DFT results

Formula & Symmetry & System & Functional & Remark & Result & lab value \\
\hline
ordered CrBr1.5Cl1.5 & - & sheet & PBE+rVV10L+U & doubtful & ionization potential 6.9 eV & - \\
hexagonal ordered Ge1.5Si1.5N4 & No. 174 & neutral Si-on-Ge antisite (Si_Ge), 28-atom host supercell, chemical potentials taken from the elemental phases & PBEsol & - & energy of formation -2.4 eV & - \\
Nb2Se3 & P21/m & - & PET-OMAD-S (machine-learned potential) & - & mean atomic volume 20 Å³ per atom & volume = 20.02 Å³/atom (diffraction) \\
YNi2Si2 & I4/mmm & Al substituting for Si, 1 in 10 & PW91 & - & mean density of states in a window of roughly ±0.4 eV centred on EF 0.613 states/eV per atom & - \\
orthorhombic Sb2Se3 & No. 62 & sheet, 1-layer & BLYP+D3 & - & calculated bandgap energy 0.9 eV & bulk Sb2Se3 (Pnma): band gap = 1.2 eV (300 K) \\
hexagonal ordered Na0.75Li0.25S & No. 187 & (11-20) surface, 6.5 Å slab & LDA & doubtful: it includes the strain energy of another functional's geometry & E_surf 0.5 J m⁻² & - \\
rhombohedral BiSbSe2Te & No. 160 & - & PBE+D3(BJ) & - & K0 40 GPa & BiSbSe2Te (alloy, R-3m): bulk modulus = 46.5 GPa (high-pressure X-ray diffraction) \\
tetragonal ordered Cd0.5Zn0.5Se & No. 115 & - & HSE06@PBE & - & calculated widest band gap in the vicinity of the Fermi level 1.733 eV; calculated E_gap (HOMO-LUMO) 1.733 eV & Cd0.5Zn0.5Se (alloy, F-43m): band gap = 2.1 eV (experimental value quoted from Adachi's 2009 compilation) \\
L12 Pt3Mn & Pm-3m & (111) surface, 11.3 Å film & PBE & - & workfunction 5.2 eV & - \\
rhombohedral Ag3AsS3 & No. 161 & Si dopant on an As site (Si_As), Si doping level: 16.7% & PBE & - & calculated E_gap (HOMO-LUMO) 0.000 eV & - \\
delta-MoN & No. 186 & - & r2SCAN & - & mean density of states in a window of roughly ±0.4 eV centred on EF 0.374 states/eV per atom & - \\
CsCl-type FeAl & - & - & MEAM (force field) & - & mean atomic volume 12 Å³ per atom & volume = 12.32 Å³/atom (diffraction) \\
NiCr2O4 & Fd-3m & - & r2SCAN & - & largest on-site spin moment 2.840 Bohr magnetons & NiCr2O4 (Fddd): ordered moment = 1.83 μB (for Ni, 2 K, neutron powder diffraction) \\
tetragonal SrScSi4 & No. 119 & - & PBEsol & - & heat of formation -0.4 eV atom⁻¹ & - \\
hexagonal ordered Ge0.75Si0.25 & No. 186 & P dopant on a Si site (P_Si), 1 out of 8 & GFN1-xTB (tight binding) & - & calculated E_gap (HOMO-LUMO) 0.000 eV & - \\
tetragonal Hf2TiCN2 & No. 139 & neutral vacancy on the C sublattice (V_C), 30-atom host supercell, chemical potentials taken from the elemental phases & SevenNet-l3i5 (machine-learned potential) & - & energy of formation 2.0 eV & - \\
rhombohedral SnGeSTe & No. 160 & - & PBE & - & lattice constant a 4.172 Å; c lattice constant 21.46 Å & - \\
PtS & P42/mmc & (101) surface, 15.1 Å film & HSE06 & - & conduction band minimum below the vacuum level 4.8 eV & - \\
monoclinic ordered Sb2Se1.5Te1.5 & No. 12 & sheet, 1-layer & LDA & - & ionization potential 5.3 eV & - \\
orthorhombic Al3P2As & No. 44 & - & PBEsol & - & lattice constant a 3.918 Å; lattice parameter b 11.75 Å; c lattice constant 5.538 Å; mass density 2.838 g/cm3; mean nearest-neighbour (NN) spacing 2.382 Å; shortest nearest-neighbor distance 2.370 Å & - \\
trigonal VSiC2 & No. 156 & (11-20) surface, 7.8 Å slab & MACE-MPA-0 (machine-learned potential) & - & E_surf 2.1 J m⁻² & - \\
InGaS2 & R3m & sheet, 3 layers & vdW-DF & doubtful & ionization potential 5.8 eV & - \\
orthorhombic In2Al2As3Sb & No. 38 & - & LDA & - & modulus of rigidity (Hill average) 30.24 GPa; modulus of elasticity (Hill average) 77.95 GPa; frequency of the highest optical mode at Γ in the computed cell 344.0 cm^-1; ν (Hill average) 0.289; HV (empirical estimate) 4.566 GPa; aggregate compressional wave velocity VP 4.529 km/s & - \\
monoclinic Ru2Ni2Cu & No. 12 & - & PET-OMat-S (machine-learned potential) & - & K0 204 GPa & - \\